DFT results

compound; symmetry; system; observed; method; result
PdCr; P4/mmm; -; -; PET-OMat-S (machine-learned potential); θD^el 444.3 K
La2NiS4; Fmmm; -; -; HSE06; largest atomic spin magnetic moment 1.365 μ_B
Lu₄CaSrO₈; Amm2; -; -; r²SCAN; "volumetric mass density 8.206 g cm⁻³; mean nearest-neighbour distance 2.227 Å; lattice parameter a 10.89 Å; lattice parameter b 3.272 Å; c lattice constant 10.85 Å; average of the 6 shortest interatomic distances from the Lu site 2.252 Å"
M'-YTaO4; P2/c; -; optical gap = 5.1 eV (at an unstated temperature, from absorption and luminescence, on a powder); DD-r2SCANH; computed band-gap energy 6.67 eV
Hg₂MgSTe₂; P3m1; -; -; PET-MAD-S 1.6 (machine-learned potential); bulk elastic modulus 44 GPa
MgK₂Br₂Cl₂; I4/mmm; -; -; PET-MAD-S 1.6 (machine-learned potential); formation enthalpy -2.14 eV per atom
SnRh₁₀Ge₅; Pm; +1.5% biaxial strain in the (001) plane; -; PET-OMat-S (machine-learned potential); "elastic strain energy 4.166 meV atom⁻¹; average in-plane stress (σxx + σyy)/2 (tensile > 0) 2.968 GPa"
PdNiK₄S₄; C2/m; -; -; HSE06; "lattice parameter a 10.06 Å; lattice parameter b 7.142 Å; c lattice constant 7.029 Å; volumetric mass density 3.155 g cm⁻³; mean nearest-neighbour distance 2.661 Å; ∠(a, c) of the conventional cell 110.4 deg"